First-principles data

| Crystal | Space group | Case | experiment | Theory | Remark | Result |
|---|---|---|---|---|---|---|
| PtFe₂Mo | #119 | - | - | LDA | - | formation energy -0.14 eV per atom |
| AlSrBr₆ | #225 | - | - | LDA | - | formation energy -1.43 eV per atom |
| ε-Bi2O3 | Pccn | -2.4% biaxial strain in the (001) plane | Bi2O3 (Pccn): a = 4.955, b = 12.73, c = 5.585 Å (293 K, diffraction, on the paper's own axes); unstrained Bi2O3 (monoclinic, P21/c): density 9.04 g/cm³ | r2SCAN | - | lattice constant a 4.963 Å; lattice constant b 12.39 Å; lattice constant c 5.650 Å; density 8.911 g/cm³; mean distance to the nearest neighbour 2.118 Å; shortest distance from O to its first shell of neighbours 2.102 Å |
| Ru4Co2PtNi | Amm2 | - | - | AM05 | - | net magnetic moment 0.41 μB per atom |
| alpha-quartz silicon dioxide | #152 | - | SiO2 (P42/mnm): optical gap 8.75 eV (single crystal, 290 K, optical absorption threshold) | rSCAN | - | computed smallest direct gap 6.754 eV |
| C₄HP₅ | #14 | - | - | r²SCAN+D3(BJ) | - | volume 17.8 Å³ per atom |
| Hf2Al | I4/mmm | - | - | PBEsol | - | formation energy -0.25 eV per atom |
| AgZrSi | #139 | - | - | OFR2 | doubtful: it includes the strain energy of another functional's geometry | formation energy -0.51 eV per atom |
| Pb₃CaGe₂O₈ | #5 | +0.5% axial strain in the [010] direction | - | HSE06 | - | longest distance from Ca to its first shell of neighbours 2.516 Å; mean transverse strain -0.058 % |
| stibnite (antimony(III) sulfide) | - | - | - | rev-vdW-DF2 | - | hole mass (harmonic mean over directions) 0.901 m_e |
| Au₂PtLa | #15 | [100] axis strained by +2.4%, remaining dimensions unchanged | - | vdW-DF3-opt1 | - | density of states within about 0.2 eV of the Fermi level 0.433 states/eV per atom |
| Fe₆MnGe₆ | #191 | - | - | PBEsol | - | net magnetic moment 0.93 μB per atom |
| Sn₃ZrS₇Te | #156 | +1.6% axial strain in the [11̄00] direction | - | rev-vdW-DF2 | - | density of states within about 0.4 eV of the Fermi level 0.208 states/eV per atom; energy relative to the unstrained cell 1.565 meV/atom; uniaxial stress, positive in tension 1.360 GPa |
| Sn₂CdPbSe₄ | #10 | - | - | PBEsol | - | shear modulus (Hill average) 24.94 GPa; Young's modulus (Hill average) 65.40 GPa; Poisson's ratio (Hill average) 0.311; longitudinal speed of sound in a polycrystal 3.608 km/s; transverse speed of sound in a polycrystal 1.889 km/s; elastic Debye temperature 212.6 K |
| Na₂SiMoN₄ | #82 | - | - | PBEsol | - | volume 13.5 Å³ per atom |
| CuLuBaTe₃ | #63 | - | - | PBEsol | - | onset of strong absorption (10 per μm) 2.203 eV; reflectance at 589 nm 36.87 %; refractive index at 589 nm 4.060; extinction coefficient at 589 nm 0.348; refractive index at 193 nm 1.492; extinction coefficient at 193 nm 2.167 |
| PbSnIn₂Ag₈Sb₄ | #65 | - | - | AM05 | doubtful | density of states within about 0.4 eV of the Fermi level 0.355 states/eV per atom |
| Ti4W5 | I4/mmm | +3.6% uniaxial strain along [100], other dimensions held | - | HSE06 | - | density of states within about 0.2 eV of the Fermi level 0.822 states/eV per atom; energy relative to the unstrained cell 17.43 meV/atom; uniaxial stress, positive in tension 9.837 GPa |
| InCr₆P | #200 | - | - | r2SCAN | - | shear modulus (Hill average) 106.1 GPa; Young's modulus (Hill average) 270.4 GPa; elastic constant C44 101.1 GPa; transverse speed of sound in a polycrystal 3.709 km/s; elastic Debye temperature 532.4 K |
| InTe | Fm-3m | - | - | MACE-MPA-0 (machine-learned potential) | - | shear modulus (Hill average) 14.99 GPa; Young's modulus (Hill average) 39.47 GPa; elastic constant C11 66.49 GPa; elastic constant C12 20.54 GPa; elastic constant C44 11.19 GPa; Poisson's ratio (Hill average) 0.317 |
| InBPSb | P3m1 | -3.6% uniaxial strain along [1-100], other dimensions held | - | MACE-MPA-0 (machine-learned potential) | - | energy relative to the unstrained cell 9.902 meV/atom; uniaxial stress, positive in tension -4.136 GPa |
| MoTaSi₂C₄ | #156 | - | - | r2SCAN | - | lattice constant a 3.149 Å; lattice constant c 11.03 Å; density 6.678 g/cm³; mean distance to the nearest neighbour 1.952 Å; shortest distance from Mo to its first shell of neighbours 2.020 Å; longest distance from Mo to its first shell of neighbours 2.128 Å |
| TaYN₂O | #26 | - | - | MACE-MPA-0 (machine-learned potential) | - | bulk modulus 120 GPa |
| AlNi₄Zr₅ | #83 | -0.8% axial strain in the [110] direction | - | optPBE-vdW | - | density of states within about 0.2 eV of the Fermi level 0.717 states/eV per atom |
| purple gold (AuAl₂) | - | +2% equibiaxial strain in (111), other strain components zero | - | EAM (force field) | - | energy relative to the unstrained cell 4.975 meV/atom; mean in-plane stress, positive in tension 1.951 GPa |
| Ba2SbBr | R-3m | on the lattice of Ba2BiBr | - | PBEsol+D3(BJ) | doubtful: it relaxed to a cell whose proportions differ from the given one's by over 8% | elastic constant C33 20.06 GPa; elastic constant C44 28.77 GPa; Poisson's ratio (Hill average) 0.264; longitudinal speed of sound in a polycrystal 2.836 km/s; transverse speed of sound in a polycrystal 1.605 km/s; elastic Debye temperature 158.2 K |
| Ge₆Se₅Te | #12 | +1.5% axial strain in the [100] direction | - | GW (G0W0@r²SCAN) | doubtful: the gap is so narrow that the bands may be crossed or inverted | computed smallest direct gap 0.083 eV |
| NbZrHf₂O₈ | #111 | - | - | LDA | - | density of states within about 0.4 eV of the Fermi level 0.412 states/eV per atom |
| ordered W₀.₇₅Mo₀.₂₅O₃ | #25 | ε_biax = +0.5% in the (010) plane | - | SevenNet-l3i5 (machine-learned potential) | - | energy relative to the unstrained cell 0.497 meV/atom; mean in-plane stress, positive in tension 1.083 GPa |
| VPdPt | Pmmm | - | - | HSE06 | - | density of states within about 0.4 eV of the Fermi level 0.564 states/eV per atom |
| argentous oxide | #166 | - | - | rev-vdW-DF2 | - | density of states within about 0.2 eV of the Fermi level 0.729 states/eV per atom |
| Al₂Cu₃Ta | #194 | - | - | PBEsol | - | density of states within about 0.4 eV of the Fermi level 0.350 states/eV per atom; shear modulus (Hill average) 65.09 GPa; Young's modulus (Hill average) 171.7 GPa; elastic constant C11 270.4 GPa; elastic constant C12 131.7 GPa; elastic constant C13 83.51 GPa |